| Crystal | Space group | System | Functional | Remark | Result | measured |
|---|---|---|---|---|---|---|
| monoclinic Ta3W | P2/m, monoclinic | - | M06-SX | - | density of electronic states g(E) within roughly 0.2 eV on either side of the Fermi level 0.651 states/eV per atom; average Fermi velocity 6.778 10⁵ m/s | - |
| monoclinic Hg3STeSe | Cc, monoclinic | - | PET-MAD-S 1.6 (machine-learned potential) | - | compression modulus 46 GPa | - |
| V3Cr2 | Fmmm | - | HSE06 | doubtful: it relaxed to a cell whose proportions differ from the given one's by over 8% | average volume per atom 12.2 Å3/atom | - |
| monoclinic AgAl7 | C2/m, monoclinic | - | SCAN | - | density of electronic states g(E) within roughly 0.2 eV on either side of the Fermi level 0.359 states/eV per atom | - |
| trigonal RbCsPtF6 | P312, trigonal | - | PBEsol | - | Hill shear modulus 3.41 GPa; Hill Young's modulus EH 9.42 GPa; single-crystal elastic constant C11 28.03 GPa; single-crystal elastic constant C12 22.27 GPa; single-crystal elastic constant C13 6.70 GPa | - |
| cubic Sr2TiGeO6 | Fm-3m, cubic | - | rigid-ion Morse (force field) | - | longitudinal sound velocity vl (polycrystalline) 7.579 km/s; vt (polycrystal) 4.290 km/s; elastic Debye temperature θD 626.8 K | - |
| KAg2PO3S | Cm | on the lattice of KNa2PO3S | PBEsol | without LO-TO splitting | highest Γ-point phonon frequency 1020 1/cm | - |
| monoclinic GeSi3C3Sn | Pm, monoclinic | - | HSE06 | - | E_form 0.28 eV atom⁻¹ | - |
| orthorhombic Ba2La2NaAgS6 | Amm2, orthorhombic | - | BLYP | - | electron band mass 0.72 m_0 | - |
| hcp nickel | P63/mmc, hexagonal | sheared by +1.5% between the [1-100] and [11-20] axes | r²SCAN+SOC | - | density of electronic states g(E) within roughly 0.2 eV on either side of the Fermi level 1.506 states/eV per atom; largest atomic spin magnetic moment 0.695 μ_B; largest magnitude of the atomic orbital moment μL 0.049 μ_B | unstrained Ni (fcc, Fm-3m): ordered moment = 0.6 μB (for Ni, 0 K, neutron diffraction) |
| rhombohedral Li2BaMg2Ga2 | R-3m, rhombohedral | - | PET-OMAD-S (machine-learned potential) | - | single-crystal elastic constant C44 13.73 GPa; VRH Poisson's ratio 0.265; longitudinal sound velocity vl (polycrystalline) 3.849 km/s; vt (polycrystal) 2.176 km/s; elastic Debye temperature θD 251.2 K | - |
| NbOClBr2 | C2 | - | r²SCAN+D3(BJ) | - | shortest center-to-vertex distance in the Nb coordination polyhedron 1.779 Å; maximum first-shell bond length around niobium 1.779 Å | - |
| tetragonal Y2HfNbSi2 | P-4m2, tetragonal | - | PET-OMat-S (machine-learned potential) | - | compression modulus 88 GPa | - |
| CaMgTl2Br3Cl3 | P1 | - | PBEsol | - | hole effective mass (harmonic mean over directions) 1.450 m_0; Hill shear modulus 10.82 GPa; Hill Young's modulus EH 28.56 GPa; highest Γ-point phonon frequency of the simulation cell 294.2 1/cm; enthalpy of mixing ΔH_mix from the R-3 end members CaMgTl2Cl6 and CaMgTl2Br6 -3.837 meV/atom; VRH Poisson's ratio 0.320 | - |
| monoclinic Ag2CdGeSe2Te2 | C2, monoclinic | +1% uniaxial deformation along [010] | M06-SX | - | computed band gap 0.85 eV | - |
| rhombohedral Co2NiSn2 | R3m, rhombohedral | - | PBEsol+DMFT | - | computed band gap 0.00 eV | - |
| orthorhombic Ta2Nb2AsN3 | Pmm2, orthorhombic | -1.6% isotropic strain within the (001) plane | BEEF-vdW | - | density of electronic states g(E) within roughly 0.2 eV on either side of the Fermi level 0.182 states/eV per atom; total energy per atom referenced to zero strain 11.50 meV/atom; avg. in-plane stress (+ = tension) -8.960 GPa | - |
| tetragonal zinc selenate (ZnSeO4) | I41/a, tetragonal | - | rVV10 | - | Hill shear modulus 24.27 GPa; Hill Young's modulus EH 62.97 GPa; single-crystal elastic constant C11 146.4 GPa; single-crystal elastic constant C12 98.74 GPa; single-crystal elastic constant C13 45.68 GPa | - |
| tetragonal Zr2Au3 | P4/nmm, tetragonal | - | r2SCAN | - | density of electronic states g(E) within roughly 0.2 eV on either side of the Fermi level 0.423 states/eV per atom | - |
| monoclinic CaZrHf2O7 | C2, monoclinic | +1% isotropic strain within the (001) plane | r2SCAN | without LO-TO splitting | highest Γ-point phonon frequency 835 1/cm | - |
| orthorhombic sulfur(IV) oxide (SO2) | P212121, orthorhombic | at 8 gigapascals | PET-OMat-S+D3(BJ) (machine-learned potential) | without LO-TO splitting | highest Γ-point phonon frequency 1236 1/cm | SO2 (Aea2) at ambient pressure: highest zone-centre phonon = 1322 cm⁻¹ (infrared absorption) |
| tetragonal HfCu2Zn | P4/mmm, tetragonal | - | HSE06 | - | wavenumber of the lowest-lying optical phonon at the Brillouin zone centre (negative if imaginary) 69.11 1/cm | - |
| tetragonal Sc2PtAg | P4/mmm, tetragonal | - | r2SCAN | - | average Fermi velocity 5.720 10⁵ m/s; intraband plasma frequency ωp (isotropic average) 5.988 eV; free-carrier plasma energy in the ab plane 6.040 eV; c-axis Drude plasma frequency 5.881 eV; ⟨ρλ⟩ (orientational average) 8.657 10⁻¹⁶ Ω m²; (ρλ)_ab 8.585 10⁻¹⁶ Ω m² | - |
| cubic ZrPtGe | F-43m, cubic | - | HSE06 | - | electron band mass 0.92 m_0 | - |
| trigonal Cd3ZnS2Te2 | P3m1, trigonal | at 6 gigapascals | r2SCAN | without LO-TO splitting | highest Γ-point phonon frequency 340 1/cm | - |
| Pb5Sn3 | R3m | - | HSE06 | - | wavenumber of the lowest-lying optical phonon at the Brillouin zone centre (negative if imaginary) 18.49 1/cm | - |
| tetragonal Ti2MoGa | P4/mmm, tetragonal | - | MS2 | - | E_form -0.42 eV atom⁻¹ | - |
| orthorhombic LuHgOS | Cmme, orthorhombic | - | HSE06 | - | computed band gap 0.00 eV | - |
| tetragonal SrGa2Bi | P4/mmm, tetragonal | - | r2SCAN | doubtful | average Fermi velocity 6.341 10⁵ m/s | - |
| orthorhombic FeRu3Ga12 | Amm2, orthorhombic | +3.6% biaxial (001) strain at constant perpendicular cell length | r2SCAN | - | wavenumber of the lowest-lying optical phonon at the Brillouin zone centre (negative if imaginary) 63.09 1/cm | - |
| hexagonal scandium monosulphide (ScS) | P63/mmc, hexagonal | - | SCAN | - | average volume per atom 18.0 Å3/atom | ScS (Fm-3m): volume = 17.23 Å³/atom (diffraction) |
| tetragonal AgCu2Br4 | I-4, tetragonal | - | PBEsol | - | E_form -0.41 eV atom⁻¹ | - |